Bi4MgTe7 in P-3m1 | HSE06+D3 | calculated smallest direct band-gap energy E_g,dir 0.77 eV | crystal density 7.80 g cm⁻³ | signed distance to the hull of all other phases (positive above) 4 meV/atom
Cu2BeGeSe4 in I-42m | DFT-HSE06 | calculated smallest direct band-gap energy E_g,dir 0.88 eV | crystal density 5.33 g cm⁻³ | signed distance to the hull of all other phases (positive above) 24 meV/atom
ilmenite-type cobalt titanate | r2SCAN+rVV10 | calculated smallest direct band-gap energy E_g,dir 1.38 eV
Tl2Ti2O5 in C2/m | DFT-HSE06 | calculated smallest direct band-gap energy E_g,dir 3.40 eV
Cu2MgSnS4 in I-42m | DFT-HSE06 | calculated smallest direct band-gap energy E_g,dir 1.48 eV | calculated band gap in the presence of spin-orbit coupling 1.47 eV; vs measured: band gap 1.6 eV
Rb3Ag3P2 in R-3m | DFT-HSE06 | calculated smallest direct band-gap energy E_g,dir 2.09 eV
Ba3ZnTiWO9 in P3m1 | r2SCANh | calculated smallest direct band-gap energy E_g,dir 4.29 eV | calculated band gap in the presence of spin-orbit coupling 4.06 eV | crystal density 7.12 g cm⁻³ | signed distance to the hull of all other phases (positive above) 2 meV/atom
Tm2TeO6 in P42/mnm | DFT-HSE06 (remark: 4f levels left out) | calculated smallest direct band-gap energy E_g,dir 4.69 eV | calculated band gap in the presence of spin-orbit coupling 4.69 eV
K2PtO2 in Immm | HSE06+D3 | calculated smallest direct band-gap energy E_g,dir 3.25 eV | crystal density 6.21 g cm⁻³ | signed distance to the hull of all other phases (positive above) 19 meV/atom
ZnGeAsP in Cc | DFT-HSE06 | calculated smallest direct band-gap energy E_g,dir 1.68 eV
NaGaSnS4 in I-4 | DFT-HSE06 | calculated smallest direct band-gap energy E_g,dir 3.50 eV | crystal density 3.05 g cm⁻³ | signed distance to the hull of all other phases (positive above) 25 meV/atom; vs measured: NaGaSnS4 (cubic): density 3.069 g/cm³ (X-ray density)
wolframite-type indium tantalate | r2SCANh | calculated smallest direct band-gap energy E_g,dir 5.37 eV | calculated band gap in the presence of spin-orbit coupling 5.17 eV | crystal density 8.30 g cm⁻³ | signed distance to the hull of all other phases (positive above) -64 meV/atom
Sr2SiS4 in P21/m | DFT-HSE06 | calculated smallest direct band-gap energy E_g,dir 4.16 eV | crystal density 3.18 g cm⁻³ | signed distance to the hull of all other phases (positive above) -56 meV/atom; vs measured: band gap 4.35 eV (monoclinic P21/m, powder, diffuse reflectance), density 3.23 g/cm³ (monoclinic, X-ray density)
Ge2Te3 in C2/c | HSEsol | calculated smallest direct band-gap energy E_g,dir 1.49 eV | crystal density 5.22 g cm⁻³ | signed distance to the hull of all other phases (positive above) 25 meV/atom
Mn2TiO6 in P-31m | DFT-HSE06 | calculated smallest direct band-gap energy E_g,dir 3.04 eV
AcVO4 in I41/amd | DFT-HSE06 | calculated smallest direct band-gap energy E_g,dir 4.75 eV
Y2CS in R-3m | DFT-HSE06 | calculated smallest direct band-gap energy E_g,dir 0.75 eV | crystal density 4.87 g cm⁻³ | signed distance to the hull of all other phases (positive above) -45 meV/atom
Cu2ZnSiTe2Se2 in Fmm2 | DFT-HSE06 | calculated smallest direct band-gap energy E_g,dir 1.04 eV
Bi6O8S in R-3 | DFT-HSE06 | calculated smallest direct band-gap energy E_g,dir 3.18 eV
BaV4O9 in P4/n | r2SCANh | calculated smallest direct band-gap energy E_g,dir 3.21 eV | crystal density 3.93 g cm⁻³ | signed distance to the hull of all other phases (positive above) 18 meV/atom
K4MgI6 in Im-3m | DFT-HSE06 | calculated smallest direct band-gap energy E_g,dir 4.63 eV | calculated band gap in the presence of spin-orbit coupling 4.25 eV
AgHg2InSe4 in Cm | DFT-HSE06 | calculated smallest direct band-gap energy E_g,dir 0.20 eV
SrAuO2 in C2/m | PBE0 | calculated smallest direct band-gap energy E_g,dir 3.84 eV | calculated band gap in the presence of spin-orbit coupling 3.70 eV | crystal density 8.30 g cm⁻³
Bi2Si3O9 in P63/m | HSE06+D3 | calculated smallest direct band-gap energy E_g,dir 5.14 eV | crystal density 5.72 g cm⁻³ | signed distance to the hull of all other phases (positive above) 3 meV/atom